First-principles data

PET-MAD-S 1.6 (machine-learned potential) predicts that TlBiSeTe (space group R3m) has an isotropic shear modulus μ (Hill approximation) of 15.83 GPa, a Young's modulus E in the Hill approximation of 40.34 GPa, an elastic stiffness constant C11 of 57.34 GPa, an elastic stiffness constant C12 of 17.06 GPa, an elastic stiffness constant C13 of 22.20 GPa and an elastic stiffness constant C33 of 35.36 GPa.
vdW-DF-C09 gives a (110) slab of ordered Mg0.5Zn0.5O (space group P4/mmm) (thickness t = 10.7 Å) a surface energy of 1.24 J m⁻².
PBE gives a neutral missing P atom in B3 AlP (supercell of 54 atoms, under phosphorus-rich conditions) an E_f of 4.12 eV.
WC gives a neutral missing Pt atom in RhPt (space group R-3m) (supercell of 32 atoms, under rhodium-rich conditions) (remark: doubtful: it includes the strain energy of another functional's geometry) an E_f of 1.53 eV.
r2SCAN gives a neutral missing Ni atom in Co3NiSi4 (space group R3) (32-atom supercell, elemental reference states) (remark: doubtful: it includes the strain energy of another functional's geometry) an E_f of 1.31 eV.
SCAN predicts that neutral antisite Si on the Ni sublattice in CoNi3Si8 (space group Pm-3m) (24-atom supercell, elemental reference states) (remark: doubtful: it includes the strain energy of another functional's geometry) has an E_f of 3.43 eV.
PBE predicts that SiCO4 (space group C222_1) has a calculated largest eigenvalue gap in the neighborhood of the Fermi level of 6.608 eV and a calculated energy separation between the highest filled and lowest empty states of 6.608 eV.
GFN1-xTB (tight binding) gives zincblende Si0.5Ge0.5 (space group F-43m) an isotropic shear modulus μ (Hill approximation) of 39.12 GPa, a Young's modulus E in the Hill approximation of 100.2 GPa, an elastic stiffness constant C11 of 114.4 GPa, an elastic stiffness constant C12 of 57.34 GPa, an elastic stiffness constant C44 of 48.34 GPa and a Hill-averaged Poisson ratio of 0.281.
HSE06@PBE predicts that a (010) slab of SiO2 (space group Cc) (thickness t = 13.2 Å) has a calculated Eg of 3.52 eV. In the lab, bulk SiO2 (phase not stated) shows a band gap of 8.8 eV.
MACE-MPA-0 (machine-learned potential) gives Ta2VCN2 (space group Amm2) a K0 of 267 GPa.
r2SCAN gives the (100) surface of ThOs2Si2 (space group I4/mmm) (4.2 Å film) a density of states within about 0.2 eV of the Fermi energy of 0.811 states/eV per atom.
PBE gives the (11-20) surface of HfZrN2 (space group P-6m2) (4.8 Å film) a surface energy of 2.43 J m⁻².
MACE-MPA-0 (machine-learned potential) predicts that CaZnCu4 (space group P-6m2) has a cell volume per atom of 15.8 Å^3/atom.
PBE gives a (001) slab of NaCl-type InTe (thickness t = 6.3 Å) a surface energy of 0.11 J m⁻².
PET-OMat-S (machine-learned potential) predicts that a neutral As vacancy (site 2 of 2) in Al4PAs2Sb (space group Pm) (32-atom cell, from the pure elements) has an E_f of 3.01 eV.
PBEsol gives a 2D form of MgMnZn2Cl8 an E_vac − E_VBM of 6.40 eV.
PBEsol gives ordered Hf0.25Zr0.25Ti0.5O2 (space group P2) a mass density of 5.373 g/cm3, an avg. NN distance rNN of 1.949 angstrom, a unit-cell parameter a of 5.477 angstrom, a cell length b of 5.492 angstrom, a c-axis length of 5.745 angstrom and an angle β between the conventional lattice vectors a and c of 118.1 °.
rev-vdW-DF2 predicts that a 2D form of SnCdSSe (space group R3m) (2-layer-thick film) (remark: doubtful) has an electron affinity of 4.49 eV.
PW91 gives a (0001) slab of ilmenite-type ZnTiO3 (thickness t = 4.6 Å) a calculated Eg of 2.74 eV. Experiment gives bulk ZnTiO3 (R-3) a band gap of 3.1 eV.
rev-vdW-DF2 gives a 2D form of C (space group R-3m) (1-layer) (remark: doubtful: the k-mesh, or the interpolation on it, may be too coarse) a cleaving energy of 0.35 J m⁻².
PBEsol gives a substitutional Cu atom in Rh (space group Fm-3m) (site fraction 1/27) a unit-cell parameter a of 3.775 angstrom, an avg. dopant–NN distance (12 neighbors) of 2.670 angstrom and a relative change in volume per atom of -0.364 %.
PBE+D3(BJ) gives a Ti atom occupying a Zr lattice site in ZrBr3 (space group P6_3/mcm) (25% Ti-doped) a density of states within about 0.4 eV of the Fermi energy of 0.324 states/eV per atom and a spin polarization ratio near the Fermi energy of 42.91 %.
rev-vdW-DF2 gives a (010) slab of ScAl5N6 (space group C2/m) (thickness t = 4.4 Å) (remark: doubtful: it includes the strain energy of another functional's geometry) a surface energy of 3.87 J m⁻².
HSE03 predicts that a neutral missing Rb atom in hexagonal perovskite RbNiCl3 (simulation box of 30 atoms) has a calculated largest eigenvalue gap in the neighborhood of the Fermi level of 3.280 eV, a calculated energy separation between the highest filled and lowest empty states of 0.000 eV, a total spin moment per cell of 11 μ_B and a largest local spin magnetic moment μ_spin of 1.585 μ_B.
LDA gives a (010) slab of M'-type YTaO4 (thickness t = 16.6 Å) a calculated direct band gap of 4.121 eV. In the lab, bulk YTaO4 (C2/c) shows a band gap of 5.0 eV (transmittance).
PET-OMAD-S (machine-learned potential) predicts that Nb6AlGa (space group Pm-3) has a cell volume per atom of 16.9 Å^3/atom.
PBEsol gives TiSi (space group Cmmm) a unit-cell parameter a of 3.614 angstrom, a cell length b of 4.131 angstrom, a c-axis length of 3.784 angstrom, a mass density of 4.465 g/cm3, an avg. NN distance rNN of 2.616 angstrom and a minimum nearest-neighbour distance of 2.616 angstrom. In the lab, TiSi (Pnma) shows a density of 4.32 g/cm³ (X-ray).
PBE gives a (11-20) slab of alpha-Mg3Bi2 (thickness t = 9.4 Å) a surface energy of 0.41 J m⁻².
LDA predicts that the (010) surface of CoNiSi2 (space group Pmn21) (5.2 Å film) has a density of states within about 0.2 eV of the Fermi energy of 0.968 states/eV per atom.
PBE predicts that a (11-20) slab of delafossite PdCoO2 (thickness t = 7.2 Å) has a density of states within about 0.2 eV of the Fermi energy of 0.539 states/eV per atom.
HSE06@PBE predicts that Ge2SbInS5 (space group P3m1) has a calculated direct band gap of 1.207 eV.
PBEsol predicts that a (010) slab of α-PbF2 (space group Pnma) (thickness t = 7.8 Å) has an electron affinity of 2.20 eV.